PBEsol run on C3 Hf2 Ti1(10-10) slab [P-3m1], slab thickness = 8.3 Å finished: work function Φ = 3.68 eV
PBE run on Mo1 Ta1 Zr1(010) slab [Cmmm], slab thickness = 6.9 Å finished: work function Φ = 4.29 eV
MS2 run on bct In(101) slab, slab thickness = 16.6 Å finished: work function Φ = 3.93 eV; vs observed: In (I4/mmm): work function 4.12 eV
revPBE run on Nb2 Zr1(010) slab [Fmmm], slab thickness = 9.9 Å finished: work function Φ = 3.72 eV
PBE+D3+SOC run on Ga1 Se1 Te1 Tl1 [P63mc], nanosheet, N = 2 layers finished: work function Φ = 4.68 eV
PBE run on Co [Fm-3m], (001) surface, 7.0 Å film finished: work function Φ = 4.57 eV; vs observed: Co (fcc, Fm-3m): work function 5 eV
r²SCAN run on Co1 Ni1 Pd2(110) slab [Pmm2], slab thickness = 6.4 Å finished: work function Φ = 4.94 eV
PBEsol run on V2CN [P4/mmm], (110) surface, 8.3 Å film finished: work function Φ = 4.11 eV
PBE+D3(BJ) run on Hf1 Se1 Te1 [P3m1], nanosheet, N = 4 layers (remark: doubtful) finished: work function Φ = 4.85 eV
r²SCAN+D3(BJ) run on Lu(0001) slab [P63/mmc], slab thickness = 13.4 Å finished: work function Φ = 3.50 eV; vs observed: Lu (P63/mmc): work function 3.14 eV (thermionic)
revPBE run on NiAs-type CrSb(11-20) slab [P63/mmc], slab thickness = 4.0 Å finished: work function Φ = 4.97 eV
PBEsol run on ThBiSe [P4/nmm], (100) surface, 10.8 Å film finished: work function Φ = 3.75 eV
PBE run on Ge4 Nb1 Si2 Ta2(001) slab [C222], slab thickness = 13.4 Å finished: work function Φ = 4.35 eV
HSE03 run on Ge1 Sb1 Te4 Y1, nanosheet (remark: doubtful: the step to a band edge, which was taken from another method's bands, may not hold here) finished: work function Φ = 3.47 eV
PBE run on MnP-type PtGe [Pnma], (010) surface, 7.5 Å film finished: work function Φ = 4.70 eV
r²SCAN run on Cr1 Ge2 Si2 W1(010) slab [Amm2], slab thickness = 4.6 Å (remark: doubtful) finished: work function Φ = 4.49 eV
PBE run on ordered Hf0.5Ti0.5Se2, nanosheet finished: work function Φ = 5.31 eV
PBE run on CsCl-type LiPd [Pm-3m], (110) surface, 6.2 Å film finished: work function Φ = 3.95 eV
PBE+rVV10L run on body-centered cubic Au(110) slab, slab thickness = 11.5 Å finished: work function Φ = 5.22 eV; vs observed: Au (fcc, Fm-3m): work function 5.37 eV ((110) face)
PBEsol run on D019 NbCo3(0001) slab, slab thickness = 8.3 Å finished: work function Φ = 5.04 eV
revPBE run on Cd1 Ga2 Pd1 Sr1(110) slab [P4/nmm], slab thickness = 6.6 Å finished: work function Φ = 3.04 eV
PBEsol run on Pd2Ni3 [Immm], (001) surface, 19.9 Å film finished: work function Φ = 4.75 eV
r²SCAN run on AgCuAl2, (110) film, about 8 Å thick, with Au for the outermost Ag finished: work function Φ = 4.60 eV
PBE run on orthorhombic PtSi [Pnma], (100) surface, 11.2 Å film finished: work function Φ = 4.99 eV; vs observed: PtSi (Pnma): work function 5.4 eV (300 K)